Computed values

When orthorhombic La<sub>2</sub>Se<sub>2</sub>HI in Pmm2, No. 25 is calculated with PBE+D3(BJ), the V/N is 26.6 A^3/atom. When rhombohedral titanium chromium nitride TiCrN<sub>2</sub> in R-3m, No. 166 (at 1.5 GPa) is calculated with DFT-PBEsol, the V/N is 8.8 A^3/atom. When tetragonal copper zinc sulfide CuZnS<sub>2</sub> in P-4m2, No. 115 (+2% biaxial strain in the (110) plane) is calculated with SevenNet-l3i5 (machine-learned potential), the V/N is 19.0 A^3/atom. When hexagonal indium gallium aluminum sulfide In<sub>2</sub>GaAlS<sub>6</sub> in P-6m2, No. 187 (at 4 GPa) is calculated with DFT-PBEsol, the V/N is 19.8 A^3/atom. We ran rev-vdW-DF2 on L12 FeNi<sub>3</sub> in Pm-3m, No. 221 (+1% biaxial strain in the (001) plane) and found that its V/N is 10.9 A^3/atom. Experiment gives unstrained FeNi3 (Pm-3m) a volume of 11.14 Å³/atom (diffraction). We ran DFT-PBEsol on tetragonal ordered Al<sub>0.75</sub>In<sub>0.25</sub> in I4/mmm, No. 139 and found that its V/N is 18.6 A^3/atom. When Li3VO4 in Pmn21 (at 6 GPa) is calculated with PET-MAD-S 1.6 (machine-learned potential), the V/N is 9.7 A^3/atom. Experimentally, Li3VO4 (Pmn21) at ambient pressure has a volume of 10.65 Å³/atom (diffraction). We ran PET-OMat-S (machine-learned potential) on orthorhombic Ti<sub>3</sub>Ru<sub>2</sub>Al<sub>3</sub> intermetallic in Pmm2, No. 25 (+1.6% uniaxial strain along [100]) and found that its V/N is 15.1 A^3/atom. When trigonal ordered WS<sub>0.75</sub>Se<sub>1.25</sub> in P3m1, No. 156 (+3% biaxial strain in the (0001) plane) is calculated with PET-OMat-S+D3(BJ) (machine-learned potential), the V/N is 19.9 A^3/atom. When VTaO4 in I41md (-1% biaxial strain in the (001) plane) is calculated with PET-OMat-S (machine-learned potential), the V/N is 11.4 A^3/atom. We ran GFN1-xTB (tight binding) on SnSi11 in P-4m2 (+2% biaxial strain in the (001) plane) and found that its V/N is 23.1 A^3/atom. We ran BLYP on orthorhombic copper tin antimonide Cu<sub>6</sub>SnSb in Pmm2, No. 25 (remark: doubtful: it relaxed to a cell whose proportions differ from the given one's by over 8%) and found that its V/N is 16.1 A^3/atom. When trigonal CoAgGa intermetallic in P3m1, No. 156 (spins ferromagnetic) is calculated with DFT-PBE, the V/N is 14.8 A^3/atom. When orthorhombic gold bismuth chloride AuBiCl<sub>4</sub> in Cmmm, No. 65 (at 3 GPa) is calculated with PBE+D3(BJ), the V/N is 26.4 A^3/atom. We ran DFT-PBEsol on Pd2Ni6GeSi3 in Pm and found that its V/N is 11.8 A^3/atom. We ran DFT-PBEsol on In2PSb in P-4m2 and found that its V/N is 29.8 A^3/atom. When monoclinic BiSbTe<sub>3</sub> in Cm, No. 8 (Cm order with 48% unlike pairs) is calculated with PBE+D3(BJ), the V/N is 32.6 A^3/atom. We ran DFT-PBEsol on NbHfPb2O6 in #123 and found that its V/N is 13.5 A^3/atom. We ran DFT-PBE on orthorhombic ordered W<sub>0.5</sub>Mo<sub>0.5</sub>O<sub>3</sub> in Cmcm, No. 63 and found that its V/N is 14.4 A^3/atom. When hexagonal B<sub>3</sub>N<sub>2</sub>As in P-6m2, No. 187 is calculated with GFN1-xTB (tight binding), the V/N is 10.9 A^3/atom. We ran DFT-PBE on HfSi2O6 in C2 and found that its V/N is 16.2 A^3/atom. We ran DFT-PBEsol on orthorhombic hafnium vanadium oxide HfVO<sub>4</sub> in Cmmm, No. 65 (at 8 GPa) and found that its V/N is 10.7 A^3/atom. We ran GFN1-xTB (tight binding) on monoclinic ordered Sn<sub>0.4</sub>Si<sub>0.6</sub> in Cm, No. 8 and found that its V/N is 25.7 A^3/atom. We ran PBE+U on orthorhombic lead titanium manganese oxide Pb<sub>5</sub>Ti<sub>3</sub>Mn<sub>2</sub>O<sub>15</sub> in Pmm2, No. 25 and found that its V/N is 13.5 A^3/atom. We ran DFT-r2SCAN on orthorhombic Ta<sub>3</sub>Ge<sub>4</sub>Si<sub>2</sub> in C222, No. 21 (-2% uniaxial strain along [001]) and found that its V/N is 15.3 A^3/atom. We ran DFT (LDA) on tetragonal ordered Cd<sub>0.5</sub>Hg<sub>0.5</sub>I<sub>2</sub> in P-4m2, No. 115 and found that its V/N is 38.4 A^3/atom. We ran PET-OMat-S (machine-learned potential) on Sn5Ge3Si4 in P3m1 (-3% uniaxial strain along [1-100]) and found that its V/N is 27.1 A^3/atom. We ran DFT-PBE on LuGaGe in P-6m2 and found that its V/N is 20.1 A^3/atom. When orthorhombic PtCu<sub>3</sub>Al<sub>8</sub> intermetallic in C222, No. 21 is calculated with DFT-PBE, the V/N is 15.4 A^3/atom. When Sn3Ge3Si2 in P3m1 is calculated with DFT-PBE, the V/N is 27.3 A^3/atom. When trigonal Nb<sub>4</sub>Ta<sub>2</sub>C<sub>3</sub>N<sub>3</sub> in P3m1, No. 156 is calculated with MACE-MPA-0 (machine-learned potential), the V/N is 11.1 A^3/atom. When orthorhombic iron cobalt boride FeCoB<sub>2</sub> in Pmn2<sub>1</sub>, No. 31 (-1% biaxial strain in the (010) plane) is calculated with SevenNet-0 (machine-learned potential), the V/N is 7.8 A^3/atom.